HfHgO<sub>3</sub> [R32] by PBEsol → mean atomic volume 14.8 Å3/atom
ordered Al<sub>0.5</sub>In<sub>0.5</sub>As<sub>0.25</sub>Sb<sub>0.75</sub> [Cmm2] by PBEsol → mean atomic volume 30.0 Å3/atom
GaAlO<sub>3</sub> [R3m] by PBE0@PBE → theoretical minimum direct band gap 4.340 eV [observed: GaAlO3 (alloy, R-3c): band gap 6.45 eV (film, XPS energy-loss onset)]
Zr<sub>2</sub>Rh<sub>2</sub>BiSb [R3m] by PBE → CBM effective mass 1.68 m_e
BaSnGe<sub>2</sub> [Cmcm], (001) slab, 7.8 Å thick film by LDA (remark: doubtful) → D(E<sub>F</sub>) 0.140 states/eV per atom
ordered HgS<sub>0.5</sub>Te<sub>0.5</sub> [R3m] by Stillinger-Weber (force field) → mean atomic volume 29.0 Å3/atom
Sr2AlGaGe2 [Pmm2] by PBEsol+D3(BJ) → DOS within ~0.4 eV of E<sub>F</sub> 0.417 states/eV per atom
graphite (C) [P6<sub>3</sub>/mmc], sheet, 2 ML by rSCAN (remark: doubtful) → work function 4.42 eV [observed: C (graphene, P63/mmc): work function 4.5 eV (monolayer, UPS)]
HfMoN2 [P-6m2], (11-20) surface, 7.2 Å film by PW91 (remark: doubtful: it includes the strain energy of another functional's geometry) → surface energy per unit area 1.40 J/m²
Ge<sub>2</sub>N<sub>2</sub>O [Cmc2<sub>1</sub>], (010) slab, 11.6 Å thick film by PBEsol → average distance from each atom to its closest neighbor 1.776 Å, slab thickness between the outermost nuclei 10.22 Å, minimum interatomic distance 1.719 Å
Pt<sub>2</sub>NiTe<sub>3</sub>, (100) film, thickness ≈ 8 Å, indices referred to the ordered cell, S substituted for the outermost Te by PBE → work function 4.94 eV
TiNbRu<sub>4</sub>Al<sub>2</sub> [R-3m] by PBE (remark: without LO-TO splitting) → top zone-centre optical mode 310 cm-1
TiCuAl [P3m1] by PBEsol (remark: doubtful: it includes the strain energy of another functional's geometry) → heat of formation -0.06 eV atom⁻¹
ordered Zn<sub>0.5</sub>Cd<sub>0.5</sub>SnO<sub>3</sub> [R3], In<sub>Sn</sub> (site 2 of 2), 1 in every 8 substituted by PET-OMAD-S (machine-learned potential) → energy of substitution 1.36 eV
TaNbB2 [Amm2], Cl substituting for B (site 1 of 2), 7.14% Cl by r2SCAN → DOS within ~0.4 eV of E<sub>F</sub> 0.315 states/eV per atom
ordered Ge<sub>0.5</sub>Si<sub>0.5</sub>O<sub>2</sub> [P2<sub>1</sub>], (100) slab, 8.8 Å thick film by PBE → EA 5.63 eV
GeSc2Se2Te2 [Imm2], (100) surface, 5.6 Å film by PBE → EA 4.15 eV
SnSi<sub>5</sub>C<sub>6</sub> [P3m1] by PBEsol → a 3.158 Å, lattice parameter c 15.59 Å
Ge<sub>3</sub>C [R3m], C<sub>Ge</sub><sup>0</sup> (next to 3 C), 28-site supercell by r2SCAN → avg. 1NN radial relaxation around the defect (+ outward, − inward) -0.450 Å, greatest distance moved by any host atom 0.454 Å
Al<sub>2</sub>GaP<sub>2</sub>As [Imm2], (010) slab, 5.9 Å thick film by PBE → theoretical bandgap energy 0.34 eV
MoRu [P-6m2], (11-20) surface, 5.5 Å film by PBE (remark: doubtful: it includes the strain energy of another functional's geometry) → surface energy per unit area 2.68 J/m²
C40 NbSi<sub>2</sub>, (0001) slab, 8.8 Å thick film by PW91 → DOS within ~0.2 eV of E<sub>F</sub> 0.770 states/eV per atom
TaNbAl6 [P4/mmm], Ti substituting for Nb, 1 in 4 by PBEsol → a 3.822 Å, lattice parameter c 8.533 Å, avg. dopant–NN distance (12 neighbors) 2.801 Å, lattice volume change on a per-atom basis -0.026 %
Ba2FeNbO6 [P4/mmm] by r2SCAN (remark: not the ground state) → a 4.033 Å, lattice parameter c 8.268 Å
zinc-blende TiC [F-43m] by r2SCAN → theoretical widest gap in the density of states around E<sub>F</sub> 0.670 eV, theoretical gap between the highest occupied and lowest unoccupied levels 0.670 eV
CsCl-type IrAl, H<sub>i</sub><sup>0</sup>, Al-rich case, periodic cell with 32 atoms by MACE-MPA-0 (machine-learned potential) → formation enthalpy 1.16 eV
CeRuPO [P4/nmm], (100) slab, 8.0 Å thick film by PBE (remark: doubtful) → DOS within ~0.2 eV of E<sub>F</sub> 1.407 states/eV per atom
BaSrC4N4S4 [C2] by PET-OMat-S (machine-learned potential) → mean atomic volume 21.5 Å3/atom
In3P2As [Imm2], (010) surface, 18.9 Å film by r2SCAN → EA 4.23 eV
Zr<sub>2</sub>CS MAX phase, (11-20) slab, 3.4 Å thick film by PBE → work function 3.99 eV
Cs<sub>4</sub>BiNbBr<sub>4</sub>Cl<sub>8</sub> [C2/m] by r2SCAN → mean atomic volume 35.0 Å3/atom
CoNiB<sub>2</sub> [Amm2], (010) slab, 8.6 Å thick film by r2SCAN → work function 4.97 eV